1. (001)-oriented rutile GeO2 surface, film thickness 7.2 Å: DFT-LDA theoretical VBM–CBM gap 0.7 eV [expt.: bulk GeO2 (rutile, P42/mnm): band gap = 4.68 eV (10 K, optical absorption)]
2. monoclinic W2MoS3Se3 in Cm, monoclinic, nanosheet, 1 ML: HSE06@PBE theoretical VBM–CBM gap 2.3 eV
3. rhombohedral BiSbTe3 in R3m, rhombohedral: DFT-LDA (remark: doubtful: the gap is so narrow that the bands may be crossed or inverted) theoretical VBM–CBM gap 0.0 eV
4. trigonal lanthanum yttrium oxide LaYO3 in P3m1, trigonal: HSE06@PBE theoretical VBM–CBM gap 5.9 eV
5. (100)-oriented monoclinic intermetallic Pt3Ni4 surface in C2/m, monoclinic, film thickness 5.3 Å: r2SCAN meta-GGA theoretical VBM–CBM gap 0.0 eV
6. 2H-WSSe in P63mc, hexagonal, nanosheet, 3-layer stack: HSE06@PBE theoretical VBM–CBM gap 0.9 eV [expt.: WSSe (P3m1): optical gap = 1.9 eV (film, 1 layer, 0 K, photoluminescence)]
7. rhombohedral ordered InSe0.5S0.5 in R3m, rhombohedral, nanosheet, 4-layer stack: r2SCAN+D4 theoretical VBM–CBM gap 1.2 eV
8. dreyerite (BiVO4), (110) surface, film thickness 7.8 Å: DFT (PBE) theoretical VBM–CBM gap 2.2 eV
9. (010)-oriented monoclinic ordered Ga0.5Al0.5P0.75As0.25 surface in Cm, monoclinic, film thickness 3.9 Å: DFT (PBEsol) theoretical VBM–CBM gap 2.0 eV
10. (100)-oriented tetragonal HfGeO4 surface in I-4m2, tetragonal, film thickness 7.7 Å: HSE06@PBE theoretical VBM–CBM gap 4.3 eV
11. triclinic Cs3P2Br4Cl5 in P1, triclinic: HSE06@PBE theoretical VBM–CBM gap 2.6 eV
12. trigonal SiH in P-3m1, trigonal, nanosheet, 1 ML: HSE06@PBE theoretical VBM–CBM gap 2.9 eV
13. germanane (GeH) in P-3m1, trigonal, nanosheet, 3-layer stack: PBE0@PBE theoretical VBM–CBM gap 2.5 eV
14. rhombohedral ordered Na0.5Li1.5SbNbO6 in R3, rhombohedral: PBE+rVV10L theoretical VBM–CBM gap 2.6 eV
15. cubic ordered Cd0.75Hg0.25Te in P-43m, cubic: HSE06 hybrid DFT theoretical VBM–CBM gap 1.0 eV [expt.: Cd0.75Hg0.25Te (alloy, F-43m): optical gap = 1.03 eV (film, electrodeposited, annealed at 300 C, optical absorption)]
16. tetragonal TeMoO6 in P4mm, tetragonal: HSE06 hybrid DFT theoretical VBM–CBM gap 1.6 eV
17. YLuN2 in P4/mmm, (110) surface, 7.1 Å film: WC (remark: doubtful: the gap is so narrow that the bands may be crossed or inverted) theoretical VBM–CBM gap 0.0 eV
18. orthorhombic SnSSe in Pmn21, orthorhombic, nanosheet, 2-layer stack: GLLB-SC theoretical VBM–CBM gap 1.6 eV [expt.: SnSSe (alloy, P-3m1): band gap = 1.59 eV (nanostructure, diffuse reflectance)]
19. orthorhombic Pb2SnSe2Te in Imm2, orthorhombic: DFT (PBE) (remark: doubtful: the gap is so narrow that the bands may be crossed or inverted) theoretical VBM–CBM gap 0.1 eV
20. tetragonal ordered SrZr0.5Ti0.5O3 in P4/mmm, tetragonal: rSCAN theoretical VBM–CBM gap 2.8 eV
21. (100)-oriented gamma-MoNi3 surface, film thickness 6.3 Å: DFT (PBEsol) theoretical VBM–CBM gap 0.0 eV
22. Cd2ZnS2Se in P3m1, (11-20) surface, 6.2 Å film: DFT (PBE) theoretical VBM–CBM gap 1.8 eV
23. monoclinic ordered MgCd0.5Zn0.5SO in Pm, monoclinic: BLYP theoretical VBM–CBM gap 1.4 eV
24. PbGeTi2O6 in I4mm: vdW-DF theoretical VBM–CBM gap 2.0 eV
25. monoclinic ordered Mg0.25Zn0.75O in Cm, monoclinic: vdW-DF-cx theoretical VBM–CBM gap 1.5 eV [expt.: Mg0.25Zn0.75O (alloy, wurtzite, P63mc): band gap = 3.8 eV (film, 300 K, optical absorption)]
26. Cd2Hg2S3Se in P3m1, (11-20) surface, 6.4 Å film: DFT (PBEsol) theoretical VBM–CBM gap 1.6 eV
27. (010)-oriented cubic palladium selenide PdSe2 surface in Pa-3, cubic, film thickness 9.5 Å: r2SCAN meta-GGA theoretical VBM–CBM gap 0.0 eV [expt.: PdSe2 (orthorhombic, Pbca): band gap = 0.4 eV (polycrystal, thermal gap, p-type)]
28. rhombohedral SrPbPI in R3m, rhombohedral, nanosheet, 1 ML: DFT-LDA theoretical VBM–CBM gap 1.1 eV
29. NaAgO in F-43m, (110) surface, 10.1 Å film: r2SCAN meta-GGA (remark: doubtful: so small a gap may close between the k-points) theoretical VBM–CBM gap 0.0 eV
30. GaNbO4 in Cmmm, (010) surface, 13.4 Å film: DFT (PBEsol) theoretical VBM–CBM gap 1.9 eV
31. Hf2CoCuGe2 in R3m: DFT (PBEsol) theoretical VBM–CBM gap 0.8 eV
32. (001)-oriented cubic thallium chloride TlCl surface in Fm-3m, cubic, film thickness 9.8 Å: WC theoretical VBM–CBM gap 2.8 eV [expt.: bulk TlCl (Pm-3m): band gap = 3.22 eV (indirect)]